Calculated properties

Crystal & Space group & Case & Theory & Remark & Result & expt. \\
\hline
In$_{2}$O(PO$_{4}$) & #2 & - & DFT-HSE06 & - & calculated smallest valence-to-conduction band separation at the same k-point 3.59 eV; calculated E$_{g}$ (with SOC) 3.34 eV & - \\
Hg$_{4}$Te$_{3}$Se & #215 & - & DFT-r2SCAN & - & net spin moment 0.00 Bohr magnetons per atom & - \\
Bi$_{4}$As$_{2}$Se$_{3}$ & #164 & Sn at the Bi position & the study of a defect in HSE06 (with r²SCAN+rVV10's lattice and size correction) & - & depth of the defect donor level from the conduction band edge (HSE06 hybrid functional) 0.16 eV; HSE06 acceptor ionisation energy of the defect, measured from the top of the valence band 0.48 eV; deepest defect transition level measured from the nearer of the VBM and CBM (HSE06) 0.16 eV & - \\
BaCuSn$_{3}$ & #65 & - & DFT-r2SCAN & - & calculated density 6.70 g/cc; ΔE vs. competing phases 33 meV/atom; cohesive energy E$_{c}$ 3.53 eV per atom; D(E$_{F}$) 0.38 per eV per atom & - \\
Na$_{2}$CuAl$_{2}$ & #166 & (0001)-oriented surface & DFT-r2SCAN & - & work function 2.62 eV & - \\
MnP-type PtGe & - & (210)-oriented surface & RPBE & - & RPBE-calculated hydrogen adsorption energy ΔE_H* -0.17 eV & - \\
normal spinel MgIn$_{2}$S$_{4}$ & - & - & derived from HSE06, and from the study of doping limits (r²SCAN, against HSE06's band edges) & - & energy difference between the n-type and p-type doping limits 1.24 eV & - \\
AlGeO$_{3}$ & #162 & - & Slack's formula on r²SCAN's elastic constants & - & κ$_{lat}$ at 300 K from Slack's equation 12.8 W/(m·K) & - \\
perovskite SrBiO$_{3}$ & - & neutral O vacancy & DFT-r2SCAN & - & change in total supercell magnetisation on introducing a vacancy 0.00 Bohr magnetons & - \\
Pb$_{4}$MnSn$_{11}$Te$_{16}$ & #8 & - & DFT-HSE06 & - & calculated E$_{gap}$ 0.31 eV & - \\
HfV3O9 & P21/c & - & r²SCAN+U & the magnetic order is undecided & maximum magnetic moment on an individual atom 0.69 Bohr magnetons; volume magnetization μ$_{0M}$ 0.07 T; min(E$_{non}$-FM) − E$_{FM}$ 0.0 meV per magnetic atom & - \\
Y2PSe & I41/amd & - & DFT-r2SCAN & - & V/N 23.4 Å^3/atom & - \\
Zn$_{4}$TeSe$_{3}$ & #25 & - & DFT-HSE06 & - & calculated E$_{gap}$ 2.03 eV & - \\
Co$_{2}$FeGe & #123 & - & DFT-r2SCAN & - & net spin moment 1.47 Bohr magnetons per atom & Co2FeGe (Fm-3m): net moment = 1.44 μB/atom \\
wurtz-stannite Ag$_{2}$CdSiS$_{4}$ & - & - & DFT-r2SCAN & - & enthalpy of formation -0.58 eV per atom & - \\
Hf$_{2}$MnIr & #225 & - & DFT-PBEsol & - & calculated density 15.58 g/cc; ΔE vs. competing phases -3 meV/atom; D(E$_{F}$) 0.19 per eV per atom & - \\